Calculated properties

CdZnSe2 (R3m), (11-20) surface, 4.1 Å film | HSE06@PBE | theoretical smallest direct gap 3.047 eV [measured: bulk CdZnSe2 (alloy, F-43m): band gap = 2.1 eV (experimental value quoted from Adachi's 2009 compilation)]
beta-silicon nitride | HSEsol | theoretical smallest direct gap 5.904 eV [measured: Si3N4 (γ, spinel, Fd-3m): band gap = 5.05 eV (direct)]
AgSbTe2 (R-3m), (11-20) surface, 4.4 Å film | GGA-PBE | theoretical smallest direct gap 0.911 eV
Al2GaB3N3P3 (P31m), (10-10) surface, 9.6 Å film | PW91 | theoretical smallest direct gap 1.591 eV
hafnium germanate(100) surface (I-4m2), 5.8-Å-thick slab | GGA-PBE | theoretical smallest direct gap 2.594 eV
Li3AlGa2S6 (C2), sheet, 1 layer | HSE06@PBE | theoretical smallest direct gap 3.811 eV
CaPbO2 (Pmma) | GGA-PBE | theoretical smallest direct gap 1.513 eV
VCsAs2Te7(100) surface (C2), 5.3-Å-thick slab | AM05 | theoretical smallest direct gap 0.393 eV
lithium tetrafluoroaluminate, (110) film, ≈9-Å-thick layer | GGA-PBE | theoretical smallest direct gap 6.748 eV
HfNBr (Pmmn), sheet, 1 layer | rVV10 | theoretical smallest direct gap 2.201 eV
BiNaO2 (C2/c) | GGA-PBE | theoretical smallest direct gap 1.182 eV
hafnium oxide(001) surface (Pbca), 5.1-Å-thick slab | GGA-PBEsol | theoretical smallest direct gap 3.208 eV [measured: bulk HfO2 (monoclinic, P21/c): smallest direct gap = 5.61 eV (powder, 300 K, diffuse reflectance)]
magnesium telluride(001) surface (Fm-3m), 17.9-Å-thick slab | HSEsol | theoretical smallest direct gap 1.424 eV [measured: bulk MgTe (F-43m): band gap = 3.5 eV (quoted in the Experimental column of Table 1)]
tetragonal germanium dioxide | HSE06@PBE | theoretical smallest direct gap 3.702 eV [measured: band gap = 4.6 eV (rutile, single crystal, spectroscopic ellipsometry)]
CaBrCl (P2/m) | r²SCAN | theoretical smallest direct gap 5.406 eV
zinc metaphosphate(001) surface (C2/c), 9.5-Å-thick slab | HSE06@PBE | theoretical smallest direct gap 4.345 eV
Sb4SeTe5 (C2/m), sheet, 1-layer-thick film | HSEsol | theoretical smallest direct gap 1.169 eV
Al2PAs(11-20) surface (P3m1), 7.9-Å-thick slab | HSE | theoretical smallest direct gap 2.514 eV
β-gallium oxide(100) surface, 12.1-Å-thick slab | WC | theoretical smallest direct gap 1.923 eV [measured: bulk Ga2O3 (β, C2/m): smallest direct gap = 4.9 eV (ARPES)]
Cu2InAlO4 (C2/m) | HSE | theoretical smallest direct gap 2.466 eV
CuBiSeO(100) surface (P4/nmm), 7.9-Å-thick slab | HSEsol | theoretical smallest direct gap 1.203 eV
AlInN2(11-20) surface (P3m1), 6.6-Å-thick slab | PBE+D3 | theoretical smallest direct gap 1.225 eV [measured: Al0.5In0.5N (alloy, wurtzite, P63mc): optical gap = 2.56 eV (film, sputtered on sapphire, degenerate n-type 10^20-10^21 cm-3, Burstein-Moss shifted)]
WMoSSe3 (Cm), sheet, 1 layer | r2SCAN+D3(BJ) | theoretical smallest direct gap 1.616 eV
PbCa2F6(10-10) surface (P-3m1), 10.4-Å-thick slab | PBE0@PBE | theoretical smallest direct gap 6.921 eV